Simulation summary

Hf4CrC2N3 (I4mm) by r²SCAN (remark: not the ground state) → mean atomic volume 11.5 Å³/atom
TiMo<sub>7</sub> (#65) by EAM (force field) (remark: without LO-TO splitting) → ω<sub>max</sub>(Γ) 291 cm^-1
CdHfF<sub>6</sub> (#123), under biaxial strain of -2.25% in the (001) plane by PBEsol → mean atomic volume 18.9 Å³/atom
C<sub>10</sub>H<sub>6</sub>Te<sub>2</sub> (#2) by r2SCAN+D3(BJ) (remark: doubtful: the cell isn't fully relaxed) → calculated bandgap 2.10 eV
MoMnIrGe (#216), -2% [001] uniaxial strain by PBEsol (remark: doubtful) → magnetization M 0.53 Bohr magnetons per atom
HgGeTe (P3m1) by r2SCAN+rVV10 → electronic DOS in a window of about ±0.2 eV centered on the Fermi energy 0.219 states/eV per atom, mean magnitude of the group velocity on the Fermi surface 6.430 10⁵ m/s, G<sub>VRH</sub> 13.73 GPa, polycrystalline Young's modulus (Hill) 34.27 GPa, elastic constant C<sub>11</sub> 49.18 GPa, elastic constant C<sub>12</sub> 2.31 GPa
CoPd<sub>4</sub>Ga<sub>5</sub> (#123) by MACE-MPA-0 (machine-learned potential) → bulk modulus B 130 GPa
UHg2 (P6/mmm), +2.4% biaxial strain in the (0001) plane by PBEsol+SOC → electronic DOS in a window of about ±0.2 eV centered on the Fermi energy 1.597 states/eV per atom, maximum local spin moment 2.757 μB, largest orbital moment magnitude on any atom 1.941 μB
HgZn<sub>3</sub>S<sub>4</sub> (#156), under biaxial strain of -2% in the (0001) plane by TASK → calculated bandgap 1.94 eV
Ba<sub>2</sub>ScAuSe<sub>6</sub> (#225) by MS-PBEl (remark: doubtful: it includes the strain energy of another functional's geometry) → E<sub>form</sub> -1.05 eV per atom
ThSi2-type BaGe<sub>2</sub> by SCAN → electronic DOS in a window of about ±0.2 eV centered on the Fermi energy 0.359 states/eV per atom
CI<sub>3</sub>F<sub>3</sub>Sn (#12) by r2SCAN+D3(BJ) → hole effective mass (harmonic mean over directions) 1.563 m₀
MgY<sub>5</sub>Mn<sub>3</sub>Ni<sub>3</sub> (#44) by r²SCAN → magnetization M 1.02 Bohr magnetons per atom
Ba<sub>3</sub>In<sub>2</sub>O<sub>6</sub> (#139), +0.75% [100] uniaxial strain by r²SCAN → mean atomic volume 17.4 Å³/atom [experiment: unstrained Ba3In2O6 (I4/mmm): volume 17.33 Å³/atom (diffraction)]
C12H8N2O4 (P-1), at 2 GPa by LDA → m<sub>e</sub>* 0.88 m₀
Mg<sub>3</sub>CoO<sub>6</sub> (#148) by PBEsol → E<sub>form</sub> -1.84 eV per atom